Task: estimate the PBE result for GaAlO3 in Cm, #8 ((100) in-plane biaxial strain of -2%).
Answer: lattice constant a 12.42 Å, lattice constant b 2.951 Å, lattice constant c 5.677 Å, density 4.741 g/cm³, mean distance to the nearest neighbour 1.833 Å and shortest distance from O to its first shell of neighbours 1.779 Å

Q: What does r2SCAN give for Mg5HgSTe2Se3 in Cm, #8 ((100) in-plane biaxial strain of +2.4%)?
A: The calculated band gap is 1.70 eV.

Q: What does LDA give for hexagonal Y2O3 in P-3m1, #164?
A: The volume is 12.8 Å³ per atom.
Experimentally, Y2O3 (Ia-3) has a volume of 14.91 Å³/atom (diffraction).

Task: estimate the PBE+D3(BJ) result for TaW2MoSe8 in P3m1, #156 (ε_biax = -3.6% in the (0001) plane, all other strains zero).
Answer: mean distance to the nearest neighbour 2.527 Å, shortest distance from Se to its first shell of neighbours 2.511 Å and longest distance from Se to its first shell of neighbours 2.555 Å

Task: estimate the PBE result for HfZr3CN3 in R3m, #160 ((0001) in-plane biaxial strain of +2.4%).
Answer: lattice constant a 3.338 Å, lattice constant c 31.47 Å, density 8.304 g/cm³, mean distance to the nearest neighbour 2.309 Å, shortest distance from N to its first shell of neighbours 2.289 Å and longest distance from N to its first shell of neighbours 2.392 Å

Task: estimate the PBE result for HfNb2CN2 in I4mm, #107 (in the unit cell of HfZr2CN2).
Answer: density of states within about 0.2 eV of the Fermi level 0.344 states/eV per atom, Drude plasma energy (mean over directions) 6.646 eV, Drude plasma energy (in the basal plane) 8.059 eV, Drude plasma energy (along c) 1.623 eV, resistivity times mean free path, ρλ (mean over directions) 8.763 10⁻¹⁶ Ω m² and resistivity times mean free path, ρλ (in the basal plane) 5.987 10⁻¹⁶ Ω m²

Task: estimate the LDA result for FeS in P4/nmm, #129.
Answer: density of states within about 0.2 eV of the Fermi level 0.503 states/eV per atom and mean Fermi velocity 3.243 10⁵ m/s

Task: estimate the SevenNet-l3i5 (machine-learned potential) result for ordered In0.75Sc0.25N in P3m1, #156.
Answer: shear modulus (Hill average) 46.22 GPa, Young's modulus (Hill average) 123.3 GPa, elastic constant C11 197.3 GPa, elastic constant C12 104.3 GPa, elastic constant C13 84.58 GPa and elastic constant C33 176.9 GPa

Task: estimate the PBEsol result for clinopyroxene MgGeO3 (uniaxial strain ∥ [001]: +2.4%) (remark: doubtful).
Answer: mean distance to the nearest neighbour 1.809 Å and shortest distance from Ge to its first shell of neighbours 1.717 Å

Q: What does PET-OMat-S (machine-learned potential) give for ZrSiO4 in Imm2, #44 (strained +1.2% in shear between [100] and [001])?
A: The energy relative to the unstrained cell is 0.160 meV/atom and the shear stress is 0.193 GPa.

Task: estimate the LDA+U result for CuMnO2 in P-1 (at 5 GPa).
Answer: net moment 0.00 μB per atom

Task: estimate the SevenNet-l3i5 (machine-learned potential) result for MnIr2NiAl4 in Cmmm, #65.
Answer: lowest optical phonon at the zone centre (negative if imaginary) 63.53 cm⁻¹

Task: estimate the HSE06 result for ReO3-type WO3.
Answer: calculated smallest direct gap 2.756 eV
As measured, WO3 (P21/c) has a smallest direct gap of 3.5 eV (direct optical gap, photoelectrochemical).

Q: What does PBE give for Pb2F2ClBr in P4mm?
A: The elastic constant C13 is 26.90 GPa, the elastic constant C33 is 28.18 GPa, the elastic constant C44 is 13.49 GPa, the Poisson's ratio (Hill average) is 0.314, the longitudinal speed of sound in a polycrystal is 2.725 km/s and the transverse speed of sound in a polycrystal is 1.418 km/s.

Task: estimate the PBEsol result for LuRu3Si2 in P6/mmm, #191.
Answer: density 9.558 g/cm³, mean distance to the nearest neighbour 2.521 Å, lattice constant a 5.441 Å, lattice constant c 3.620 Å and mean distance from the Lu site to its 20 nearest neighbours 3.265 Å

Task: estimate the PBE result for Ti8C5 in R-3m, #166 (uniaxial strain ∥ [0001]: +0.75%).
Answer: density of states within about 0.4 eV of the Fermi level 0.515 states/eV per atom, energy relative to the unstrained cell 0.590 meV/atom and uniaxial stress, positive in tension 2.016 GPa

Task: estimate the PBEsol result for Hf2Zr2CN3 in R3m, #160 (uniaxial strain ∥ [0001]: +1%).
Answer: mean transverse strain -0.265 %

Task: estimate the PBEsol result for T1-phase NaNbO3 ((001) in-plane biaxial strain of -4.5%).
Answer: volume 11.0 Å³ per atom
Experimentally, unstrained NaNbO3 (Pbcm) has a volume of 11.88 Å³/atom (diffraction).

Task: estimate the HSE06 result for TiO2 in P4_2/mnm, #136 (in the unit cell of GeO2).
Answer: calculated band gap 3.51 eV
Experiment gives unstrained TiO2 (rutile, P42/mnm) a band gap of 3.05 eV (298 K).

Task: estimate the PBEsol+U result for B2 DyAl.
Answer: volume 24.3 Å³ per atom

Q: What does PBEsol give for HfTiVN3 in I4mm, #107 (ε_biax = +1% in the (001) plane, all other strains zero)?
A: The density of states within about 0.2 eV of the Fermi level is 0.538 states/eV per atom, the energy relative to the unstrained cell is 4.498 meV/atom and the mean in-plane stress, positive in tension is 7.355 GPa.

Q: What does LDA give for Pd3NiSi4 in R3?
A: The density of states within about 0.2 eV of the Fermi level is 0.348 states/eV per atom.

Task: estimate the LDA result for TiSiO4 in P-3m1, #164.
Answer: mean electron mass 1.17 electron masses

Q: What does PET-OMat-S (machine-learned potential) give for Ti2CN in P3m1 (-1.2% uniaxial strain along [0001])?
A: The energy relative to the unstrained cell is 1.861 meV/atom and the uniaxial stress, positive in tension is -4.934 GPa.